We ran PBEsol on ordered Si0.25Ge0.75 (No. 8) and found that its volume is 23.1 Å³ per atom.
When RhSb2Se8 (No. 2) is calculated with PBE, the volume is 25.5 Å³ per atom.
Experimentally, TiO2 (P42/mnm) has a volume of 10.38 Å³/atom (diffraction). We ran MACE-MPA-0 (machine-learned potential) on TiO2 (P42/nmc) and found that its volume is 10.5 Å³ per atom.
We ran PBE on ordered Sn0.25Ge0.25Si0.5O2 (No. 1) and found that its volume is 16.3 Å³ per atom.